Computed values

* IrB in F-43m: HSE (remark: without spin-orbit coupling) calculated band gap 0.47 eV
* CuAlGe2P4 in I-42m: HSE06+D3 calculated band gap 0.95 eV
* RbMnP in P4/nmm: HSE calculated band gap 1.94 eV
* BeB2C4 in Cm: GW (G0W0 from r2SCAN) calculated band gap 0.51 eV
* Cu2V2O7 in P21/c: r2SCAN+U calculated band gap 1.76 eV; vs experiment: Cu2V2O7 (C2/c): band gap = 2.22 eV (powder, diffuse reflectance)
* Cd2Se3S in Cm: HSE calculated band gap 1.86 eV
* PtSe in R-3m: rev-vdW-DF2 calculated band gap 0.00 eV
* ZnAl2SiAs4 in I-4: DD-r2SCANH with spin-orbit coupling calculated band gap 1.85 eV
* Mg3Al2N4 in C2/c: HSE calculated band gap 4.13 eV
* Ag4CdSn in Amm2: GGA-PBEsol calculated band gap 0.00 eV
* cubic SrTcO3: r²SCAN calculated band gap 1.51 eV
* KTaO3 in Pm-3m: G0W0 with spin-orbit coupling calculated band gap 3.76 eV; vs experiment: band gap = 3.4 eV
* RuInGa2 in P-421m: HSE calculated band gap 0.33 eV
* LaAgTe2 in P21/c: HSE calculated band gap 1.37 eV
* CsZnAuTe2 in Cmme: HSE calculated band gap 2.19 eV
* Sc2B4O9 in C2: HSE calculated band gap 6.02 eV
* AuGaO2 in R-3m: HSE calculated band gap 1.03 eV
* CsGaHf2O6 in Cmcm: r2SCANh calculated band gap 5.26 eV
* RaCdSiS4 in Ama2: r2SCAN+rVV10 calculated band gap 3.26 eV
* Al2(CN2)3 in R-3c: HSE calculated band gap 4.18 eV
* Cu2SnSiS4 in P3121: r2SCANh calculated band gap 2.15 eV
* MgTa4O11 in C2: HSE calculated band gap 4.15 eV
* WMo2O6 in P42nm: r2SCAN+U calculated band gap 0.00 eV
* ZnH2 (zinc hydride) in Cmce: HSE calculated band gap 2.20 eV